First-principles data

We ran PBEsol on Ti₂Pr₂O₅S₂ (I4/mmm, tetragonal) and found that its atomic volume is 15.1 Å³ per atom. We ran PBEsol on AlGaB₂As₄ (Amm2, orthorhombic) and found that its E_f is 0.00 eV per atom. When AuPt₅ (P4/mmm, tetragonal) (+2.4% biaxial strain in the (001) plane) is calculated with r2SCAN (remark: without LO-TO splitting), the highest phonon wavenumber at q = 0 (without LO–TO splitting) is 183 cm-1. We ran r2SCAN on Ca₂RbCsAs₂ (P4mm, tetragonal) and found that its calculated density is 3.432 g/cm3, its mean nearest-neighbor separation is 3.190 angstrom, its unit-cell parameter a is 5.166 angstrom, its cell length c is 8.128 angstrom and its average nearest-neighbor distance at the 4-coordinate As site is 2.968 angstrom. We ran r2SCAN on Al₂InPAs₂ (Imm2, orthorhombic) (remark: without LO-TO splitting) and found that its highest phonon wavenumber at q = 0 (without LO–TO splitting) is 430 cm-1. When CuRhLa₂C (P4/mmm, tetragonal) is calculated with HSE06, the elastic stiffness c33 is 318.2 GPa, the elastic stiffness c44 is 22.29 GPa, the Voigt-Reuss-Hill Poisson ratio ν_VRH is 0.307, the longitudinal acoustic velocity (polycrystalline average) is 4.637 km/s, the isotropic aggregate VS is 2.445 km/s and the Debye temperature from elastic constants is 291.8 K. We ran PET-MAD-S 1.6 (machine-learned potential) on Mo₃TiSi₂ (Fmm2, orthorhombic) and found that its atomic volume is 14.5 Å³ per atom. When InAlCu₄Sc₆ (I4/mmm, tetragonal) is calculated with HSE06, the Debye temperature from elastic constants is 389.3 K. We ran PBEsol on gamma-TeO2 (P212121) (-2.4% uniaxial strain along [100]) (remark: without LO-TO splitting) and found that its highest phonon wavenumber at q = 0 (without LO–TO splitting) is 777 cm-1. When unstrained TeO2 (P43212) is measured, the highest zone-centre phonon is 786 cm⁻¹ (single crystal, 85 K, Raman scattering). We ran r2SCAN on Al₃ScN₄ (Amm2, orthorhombic) (at 20 GPa) (remark: without LO-TO splitting) and found that its highest phonon wavenumber at q = 0 (without LO–TO splitting) is 813 cm-1. When PbZnF₆ (R3̄, rhombohedral) is calculated with optB88-vdW, the atomic volume is 13.6 Å³ per atom. In the lab, it shows a volume of 13.86 Å³/atom (diffraction). When ZnTi₆Sb₂ (P6̄2m, hexagonal) is calculated with PBEsol, the E_f is -0.41 eV per atom.